DFT results

T′-La2O4Pd [I4/mmm], spin-paired calculation by DFT (r2SCAN) => volume 14.8 Å³ per atom [experimental value: La2O4Pd (I4/mmm): volume 14.82 Å³/atom (diffraction)]
AuCu8(301) surface [I4/mmm] by DFT (r2SCAN) => surface energy 1.44 J/m²
C3Tl2Zr5(01-15) surface [R-3m] by DFT (r2SCAN) => surface energy 1.87 J/m²
Cu6S8Se4Sn3Zn3 [Cm], point defect Cr_Cu by the study of a defect (r²SCAN, against HSE06's band edges) => defect's formation energy in mid-gap, under the growth that favours it 1.54 eV
Er2FeIr3(11-22) surface [P63/mmc] by DFT (r2SCAN) => surface energy 2.03 J/m²
As16Be8Sn7Ta [I-4] by r²SCANh => net moment 0.03 μB per atom
AlHfZn2(113) surface [P4/mmm] by DFT (r2SCAN) => work function 4.03 eV
O3-NaO2Sc(10-14) surface by DFT (r2SCAN) => surface energy 0.88 J/m²
Ba3N8O6P6 [P-3] by hybrid DFT (HSE06) => computed least direct gap 6.19 eV
Cu10MgSr [Pmmm] by DFT (r2SCAN) => net moment 0.00 μB per atom
α-Zn3P2 [P42/nmc], no spin by DFT (r2SCAN) => density 4.69 g/cm³, cohesive energy 2.51 eV/atom [experimental value: Zn3P2 (tetragonal D5_9 type, P42/nmc): density 4.55 g/cm³]
Mn2Si [P63/mmc] by DFT (r2SCAN) => largest atomic moment 3.23 μB, magnetisation 1.86 T, size of the spin polarisation at Fermi level 33 %, lead of parallel spins over the best other order 36 meV per magnetic atom
AsAu5Pd6(113) surface [P4mm], slab: large by the study of adsorption in BEEF-vdW (on RPBE's structures) => spread of the adsorption energy of H over BEEF-vdW's ensemble 0.11 eV, spread of the adsorption energy of OOH over BEEF-vdW's ensemble 0.42 eV, spread of the adsorption energy of H less that of OOH over BEEF-vdW's ensemble 0.40 eV
Ca3PtZn2 [Pnma], (001) surface by DFT (r2SCAN) => work function 3.02 eV
Si16TiZr15 [Cm] by DFT (r2SCAN) => net moment 0.00 μB per atom
GaTa2 [P42/mnm] by DFT (r2SCAN) => net moment 0.00 μB per atom
C14 Ni3SiTi2 by DFT (r2SCAN) => shear modulus 108 GPa, Young's modulus 273 GPa
Co5Ga2Sm2(11-20) surface [R-3m] by DFT (r2SCAN) => work function 3.74 eV
Sb4Se3Te3 [Cm], start: r²SCAN by GW (G0W0@r²SCAN) => computed band gap 0.10 eV [experimental value: Sb2Se1.5Te1.5 (alloy): optical gap 0.09 eV (optical properties)]
AsInTeZn [R3m] by HSE06 with spin-orbit coupling where it matters, averaged at 300 K, over all directions => mean hole mass in HSE06 0.47 mₑ
GeIr3(001) surface [I4/mcm] by DFT (r2SCAN) => surface energy 2.39 J/m²
mullite-type Al4Bi2O9 by r²SCAN, quasi-harmonic to first order => mean linear thermal expansion at 300 K by r2SCAN 4.6 10⁻⁶/K, mean linear thermal expansion from 300 to 1000 K by r2SCAN 6.2 10⁻⁶/K, mean Grüneisen parameter at 300 K by r2SCAN 0.67, thermal pressure coefficient at 300 K by r2SCAN 1.63 MPa/K
Li3S8Sc5 [R-3m] by DFT (r2SCAN) => volume 17.6 Å³ per atom
Ru2Si [Pnma] by DFT (r2SCAN) => bulk modulus 281 GPa
Mg32MnPt16Sn15 [Fmm2] by DFT-PBEsol (remark: the magnetic order is undecided) => net moment 0.07 μB per atom
Sc2IrAg [Fm-3m], (110) surface by r²SCAN+rVV10 => surface energy 1.62 J/m²
AuBiO2(01-12) surface [R-3m] by DFT (r2SCAN) => ionization potential 4.60 eV
spinel Co3Se4(210) surface [Fd-3m] by DFT (r2SCAN) => surface energy 0.87 J/m²
chalcostibite CuS2Sb [Pnma] by hybrid DFT (HSE06) => computed least direct gap 1.69 eV, computed band gap with spin-orbit coupling 1.63 eV, density 4.92 g/cm³, energy above competing phases -20 meV/atom [experimental value: smallest direct gap 1.6 eV (300 K, optical absorption), band gap 1.5 eV (direct, p-type), density 5.01 g/cm³ (chalcostibite, calculated from X-ray cell)]
Pd13Te3(110) surface [Fd-3m] by RPBE (remark: on the Pd4Te side of (110), next to Pd) => barrier to splitting adsorbed O2 in RPBE 0.337 eV, energy of O2's fragments side by side in RPBE -1.85 eV, transition-state energy for splitting O2 in RPBE -0.05 eV
CrLa31 [Pm-3m] by DFT (r2SCAN) => net moment 0.00 μB per atom
alpha-AgMgSb by r²SCAN+rVV10 => density 6.36 g/cm³, energy above competing phases 19 meV/atom, cohesive energy 2.84 eV/atom